Simulation summary

| Crystal | Space group | Case | Method | Remark | Result | measured |
|---|---|---|---|---|---|---|
| In8Sn3(100) surface | C2/m, #12 | d_slab = 15.3 Å | GAM | doubtful: the cells may differ in a second way, such as a distortion that only some of them made, so their differences needn't come from the stated change | density of states within about 0.2 eV of the Fermi level 0.424 states/eV per atom | - |
| KN6Rb | I422, #97 | - | DFT (PBEsol) | - | volume 17 Å³ per atom | - |
| CsI2Li | P4/nmm, #129 | - | PBEsol+SOC | - | hole mass (harmonic mean over directions) 0.645 m_e; shear modulus (Hill average) 3.63 GPa; Young's modulus (Hill average) 9.93 GPa; elastic constant C11 18.84 GPa; elastic constant C12 18.47 GPa | - |
| AuHfIn(001) surface | Cmcm, #63 | d_slab = 8.4 Å | mBEEF | - | density of states within about 0.2 eV of the Fermi level 0.514 states/eV per atom | - |
| BaGaLiP2(001) surface | C2/m, #12 | d_slab = 8.3 Å | r2SCAN+D3(BJ) | - | electron affinity 2.1 eV | - |
| CoTi(100) surface | Pnma, #62 | d_slab = 7.8 Å | optB88-vdW | - | density of states within about 0.2 eV of the Fermi level 0.919 states/eV per atom | - |
| AlAu | P4/nmm, #129 | neutral C_i, supercell of 32 atoms | HISS | - | density of states within about 0.4 eV of the Fermi level 0.181 states/eV per atom | - |
| Co4Ge4VW3 | Pm, #6 | - | DFT (r2SCAN) | - | density of states within about 0.4 eV of the Fermi level 0.661 states/eV per atom; energy of mixing from VCoGe and WCoGe in the Pnma structure -8.122 meV/atom | - |
| CaNbO3 | R3c, #161 | - | PBEsol+DMFT | - | largest lasting moment of a d shell in the paramagnet 0.250 μB; largest instantaneous moment of a d shell 1.498 μB; mass enhancement of the quasiparticles 1.309 | - |
| AsLaPdRhSb | - | thin film exposing the (100) face, thickness ≈ 9 Å, indices referred to the ordered cell, Ir substituted for the outermost Rh | WC | - | work function 4.2 eV | - |
| Mn3Ge | Pm-3m | Au substituting for Ge, 1 in 8 | hybrid DFT (HSE06) | doubtful: it includes the strain energy of another functional's geometry | substitution energy 0.7 eV | - |
| AlCr2Fe | F-43m, #216 | neutral Fe_Cr (next to 4 Al and 4 Cr), supercell of 32 atoms | DFT (PBEsol) | doubtful | density of states within about 0.4 eV of the Fermi level 0.907 states/eV per atom; spin polarisation near the Fermi level -46.50 %; net spin moment of the cell 6.323 μB; largest spin moment on one atom 1.204 μB | - |
| In5Se6 | C2/m | Cl substituting for Se (site 2 of 2), 5.56% Cl | MVS | - | density of states within about 0.4 eV of the Fermi level 0.192 states/eV per atom | - |
| PtS8Se2Sn4 | P3m1, #156 | - | rVV10 | - | elastic constant C33 31.94 GPa; elastic constant C44 10.93 GPa; Poisson's ratio (Hill average) 0.268 | - |
| Al2SnZr5 | Fmmm, #69 | neutral Sn_Zr (14-fold site), 32-site supercell, all Δμ = 0 relative to the elemental phases | DFT (PBEsol) | - | defect formation energy 0.0 eV | - |
| As4Au4BiPd4Sb3Sr4 | I4mm, #107 | - | hybrid DFT (HSE06) | - | calculated band gap 0.0 eV | - |
| KRhTe2 | P-3m1 | (10-10) surface, 7.1 Å film | HSE03+SOC | doubtful: it includes the strain energy of another functional's geometry | surface energy 0.5 J/m² | - |
| GdMnSi | P4/nmm, #129 | neutral V_Gd, 24-site supercell, all Δμ = 0 relative to the elemental phases | DFT (PBEsol) | - | defect formation energy 3.5 eV | - |
| Au3CsS2 | P-3m1, #164 | P_S, 1 in every 12 substituted | DFT (r2SCAN) | - | net spin moment of the cell 1 μB; largest spin moment on one atom 0.293 μB | - |
| Cu2Ru3TaTi4(11-20) surface | R3m, #160 | d_slab = 8.7 Å | DFT (PBEsol) | - | surface energy 2.2 J/m² | - |
| GeSeTe | Pmm2, #25 | - | r2SCAN+rVV10 | - | density of states within about 0.2 eV of the Fermi level 0.276 states/eV per atom; mean Fermi velocity 5.042 10⁵ m/s | - |
| Al2C4Ta5Zr | P-3m1, #164 | - | optPBE-vdW | - | density of states within about 0.4 eV of the Fermi level 0.268 states/eV per atom | - |
| BiCuMnSe3(010) surface | P21/m, #11 | d_slab = 3.9 Å | HISS | not the ground state | calculated band gap 1.9 eV | - |
| GeOSe2Sr(100) surface | P212121, #19 | d_slab = 7.0 Å | BEEF-vdW | - | calculated band gap 2.2 eV | bulk GeOSe2Sr (P212121): band gap = 3.16 eV (UV-vis diffuse reflectance) |